DFT results

Q: What does TASK give for Zr2HfSiC4 (P3m1) (pressure: 2.5 GPa)?
A: The conduction-band effective mass is 0.53 m0.

Task: estimate the GGA-PBEsol result for CrNaSe2 (P-3m1) (pressure: 3 GPa).
Answer: largest local magnetic moment (spin contribution) 2.924 Bohr magnetons, magnetocrystalline anisotropy energy (positive for an easy axis) 0.006 meV per atom, magnetocrystalline anisotropy energy per unit volume (positive values favor an easy axis) 0.047 MJ/m³ and orbital magnetic moment of the most magnetic element 0.006 Bohr magnetons
As measured, CrNaSe2 (R-3m) at ambient pressure has an ordered moment of 2.36 μB (for Cr, powder neutron diffraction).

Q: What does MACE-MPA-0 (machine-learned potential) give for C15 Co2Zr (Fd-3m)?
A: The volume per atom is 13.9 Å³/atom.
In experiments on it, the volume is 13.89 Å³/atom (diffraction).

Task: estimate the r²SCAN result for HfLi2Ba2S5 (C2/m).
Answer: enthalpy of formation -2.03 eV/atom

Q: What does PET-OMat-S (machine-learned potential) give for Co3NiGe3Si (R3) (remark: without LO-TO splitting)?
A: The maximum zone-center phonon frequency (no LO-TO splitting) is 360 cm⁻¹.

Task: estimate the revTPSS result for Al4FeSc2Si2 (I4/mmm).
Answer: enthalpy of formation -0.52 eV/atom

Task: estimate the TPSS result for GaZr3C (Pm-3m).
Answer: density of states N(E) averaged over approximately E_F ± 0.2 eV 0.466 states/eV per atom

Task: estimate the LDA result for Ag3TiF7 (Cm).
Answer: conduction-band effective mass 0.72 m0

Q: What does r²SCAN give for triclinic silver dimolybdate (+2% equibiaxial strain in (100)) (remark: doubtful: the cell isn't fully relaxed)?
A: The hole effective mass m_h* harmonically averaged over directions is 3.589 m0, the strain energy E_s is 2.436 meV per atom and the mean in-plane stress σ_∥ (positive = tensile) is 1.271 GPa.

Task: estimate the r²SCAN result for Na3SbTe4 (I-43m) (remark: doubtful: the gap is so narrow that the bands may be crossed or inverted).
Answer: calculated band gap E_g 0.13 eV

Task: estimate the EAM (force field) result for PdTa2 (I4/mcm).
Answer: lowest optical phonon frequency at Γ (imaginary shown as negative) 54.62 cm⁻¹

Q: What does MACE-MPA-0 (machine-learned potential) give for Cu2Fe3Ho (P6/mmm)?
A: The Hill-averaged shear modulus G_H is 53.48 GPa, the isotropic Young's modulus in the Voigt–Reuss–Hill (VRH) scheme is 137.4 GPa, the single-crystal elastic constant C11 is 168.4 GPa, the single-crystal elastic constant C12 is 74.36 GPa, the single-crystal elastic constant C13 is 64.81 GPa and the single-crystal elastic constant C33 is 217.0 GPa.

Task: estimate the rev-vdW-DF2 result for AsP3 (R3m).
Answer: volume per atom 19.8 Å³/atom

Q: What does optB88-vdW give for AlAuSiSe4 (I-4)?
A: The enthalpy of formation is -0.48 eV/atom.

Task: estimate the LDA result for Sn3In2Ag3 (R-3m).
Answer: enthalpy of formation 0.07 eV/atom

Q: What does PET-MAD-S 1.6 (machine-learned potential) give for tetragonal calcium titanate (I4/mcm)?
A: The volume per atom is 11.2 Å³/atom.
Measurements on it find a volume of 11.76 Å³/atom (298 K, diffraction).